GeSi8C (Imm2); PBE (remark: doubtful); Voigt–Reuss–Hill shear modulus: 62.48 GPa; modulus of elasticity (Hill average): 153.9 GPa; Poisson's ratio from the Hill-averaged bulk and shear moduli: 0.232; empirically estimated Vickers hardness: 9.434 GPa; isotropic aggregate V$_P$: 8.011 km/s; transverse acoustic velocity v$_T$ in polycrystalline form: 4.732 km/s
YNbO4 (P2/c); MACE-MPA-0 (machine-learned potential); Voigt–Reuss–Hill shear modulus: 59.62 GPa; modulus of elasticity (Hill average): 157.0 GPa; Poisson's ratio from the Hill-averaged bulk and shear moduli: 0.317; isotropic aggregate V$_P$: 6.446 km/s; transverse acoustic velocity v$_T$ in polycrystalline form: 3.340 km/s; Debye temperature from elastic wave velocities: 476.7 K
NbSiBi (P4/nmm, No. 129); PET-OMat-S (machine-learned potential); Voigt–Reuss–Hill shear modulus: 75.17 GPa; modulus of elasticity (Hill average): 183.8 GPa; elastic stiffness constant C$_{11}$: 186.9 GPa; elastic stiffness constant C$_{12}$: 92.74 GPa; elastic stiffness constant C$_{13}$: 69.89 GPa; elastic stiffness constant C$_{33}$: 161.3 GPa
ordered In$_{0.5}$Ga$_{0.5}$P (P$\bar{4}$m2, No. 115), same cell size and shape as InGaAs$_2$; MACE-MPA-0 (machine-learned potential); Voigt–Reuss–Hill shear modulus: 29.45 GPa; modulus of elasticity (Hill average): 71.02 GPa; elastic stiffness constant C$_{11}$: 82.02 GPa; elastic stiffness constant C$_{12}$: 9.99 GPa; elastic stiffness constant C$_{13}$: 26.53 GPa; elastic stiffness constant C$_{33}$: 72.18 GPa
SiC (R$\bar{3}$m, No. 166); PBE; Voigt–Reuss–Hill shear modulus: 160.0 GPa; modulus of elasticity (Hill average): 375.5 GPa; elastic stiffness constant C$_{11}$: 455.8 GPa; elastic stiffness constant C$_{12}$: 74.70 GPa; elastic stiffness constant C$_{13}$: 45.13 GPa [observed: SiC (phase not stated): shear modulus = 168.3 GPa (298 K, sample density 3.128 g/cm3), Young's modulus = 450 GPa (ceramic, 298 K)]
Ga$_2$AlAs$_3$ (P3m1, No. 156); GFN1-xTB (tight binding); Voigt–Reuss–Hill shear modulus: 28.22 GPa; modulus of elasticity (Hill average): 72.74 GPa; elastic stiffness constant C$_{11}$: 98.91 GPa; elastic stiffness constant C$_{12}$: 37.61 GPa; elastic stiffness constant C$_{13}$: 34.31 GPa; elastic stiffness constant C$_{33}$: 106.3 GPa
Hf$_2$GeSiO$_8$ (Pm, No. 6); PET-OMat-S (machine-learned potential); Voigt–Reuss–Hill shear modulus: 116.3 GPa; modulus of elasticity (Hill average): 296.5 GPa; Poisson's ratio from the Hill-averaged bulk and shear moduli: 0.275; isotropic aggregate V$_P$: 7.056 km/s; transverse acoustic velocity v$_T$ in polycrystalline form: 3.931 km/s; Debye temperature from elastic wave velocities: 590.1 K
Co$_3$RuGeSi$_3$ (R3, No. 146); MACE-MPA-0 (machine-learned potential); Voigt–Reuss–Hill shear modulus: 110.9 GPa; modulus of elasticity (Hill average): 283.4 GPa; elastic stiffness constant C$_{11}$: 351.1 GPa; elastic stiffness constant C$_{12}$: 131.3 GPa; elastic stiffness constant C$_{13}$: 140.5 GPa; elastic stiffness constant C$_{33}$: 385.9 GPa
SrCaZr2O6 (Cmmm); MACE-MPA-0 (machine-learned potential); Voigt–Reuss–Hill shear modulus: 85.84 GPa; modulus of elasticity (Hill average): 215.9 GPa; Poisson's ratio from the Hill-averaged bulk and shear moduli: 0.258; isotropic aggregate V$_P$: 7.404 km/s; transverse acoustic velocity v$_T$ in polycrystalline form: 4.230 km/s; Debye temperature from elastic wave velocities: 579.9 K
Zn$_2$ZrSiO$_6$ (R3, No. 146); MACE-MPA-0 (machine-learned potential); Voigt–Reuss–Hill shear modulus: 88.20 GPa; modulus of elasticity (Hill average): 228.6 GPa; elastic stiffness constant C$_{11}$: 370.6 GPa; elastic stiffness constant C$_{12}$: 162.4 GPa; elastic stiffness constant C$_{13}$: 121.0 GPa; elastic stiffness constant C$_{33}$: 212.3 GPa
Cd$_3$B$_2$Sn$_3$C$_2$ (P$\bar{6}$m2, No. 187); PET-OMAD-S (machine-learned potential); Voigt–Reuss–Hill shear modulus: 31.86 GPa; modulus of elasticity (Hill average): 85.16 GPa; elastic stiffness constant C$_{11}$: 144.5 GPa; elastic stiffness constant C$_{12}$: 74.86 GPa; elastic stiffness constant C$_{13}$: 54.48 GPa; elastic stiffness constant C$_{33}$: 129.4 GPa
ScGa$_2$AlO$_6$ (R3, No. 146); MACE-MPA-0 (machine-learned potential); Voigt–Reuss–Hill shear modulus: 84.68 GPa; modulus of elasticity (Hill average): 220.4 GPa; elastic stiffness constant C$_{11}$: 347.4 GPa; elastic stiffness constant C$_{12}$: 159.7 GPa; elastic stiffness constant C$_{13}$: 103.7 GPa; elastic stiffness constant C$_{33}$: 266.4 GPa
InAs (Pa-3); PET-OMat-S+D3(BJ) (machine-learned potential); Voigt–Reuss–Hill shear modulus: 24.87 GPa; modulus of elasticity (Hill average): 64.68 GPa; elastic stiffness constant C$_{11}$: 87.69 GPa; elastic stiffness constant C$_{12}$: 37.11 GPa; elastic stiffness constant C$_{44}$: 24.59 GPa; Poisson's ratio from the Hill-averaged bulk and shear moduli: 0.300 [observed: InAs (F-43m): shear modulus = 28 GPa, Young's modulus = 74 GPa, Poisson's ratio = 0.282 (isotropic average of measured elastic constants)]
NiTi$_2$ (Fm$\bar{3}$m, No. 225); SevenNet-l3i5 (machine-learned potential); Voigt–Reuss–Hill shear modulus: 12.26 GPa; modulus of elasticity (Hill average): 35.09 GPa; elastic stiffness constant C$_{11}$: 125.7 GPa; elastic stiffness constant C$_{12}$: 65.44 GPa; elastic stiffness constant C$_{44}$: 6.02 GPa; Poisson's ratio from the Hill-averaged bulk and shear moduli: 0.432
Pb2SiGe3 (Cm); PET-OMat-S (machine-learned potential); Voigt–Reuss–Hill shear modulus: 23.38 GPa; modulus of elasticity (Hill average): 59.91 GPa; Poisson's ratio from the Hill-averaged bulk and shear moduli: 0.281; isotropic aggregate V$_P$: 3.484 km/s; transverse acoustic velocity v$_T$ in polycrystalline form: 1.923 km/s; Debye temperature from elastic wave velocities: 207.9 K
TiVMnRu (P4mm); PET-OMat-S (machine-learned potential); Voigt–Reuss–Hill shear modulus: 98.45 GPa; modulus of elasticity (Hill average): 255.4 GPa; elastic stiffness constant C$_{11}$: 402.4 GPa; elastic stiffness constant C$_{12}$: 108.5 GPa; elastic stiffness constant C$_{13}$: 116.7 GPa; elastic stiffness constant C$_{33}$: 400.2 GPa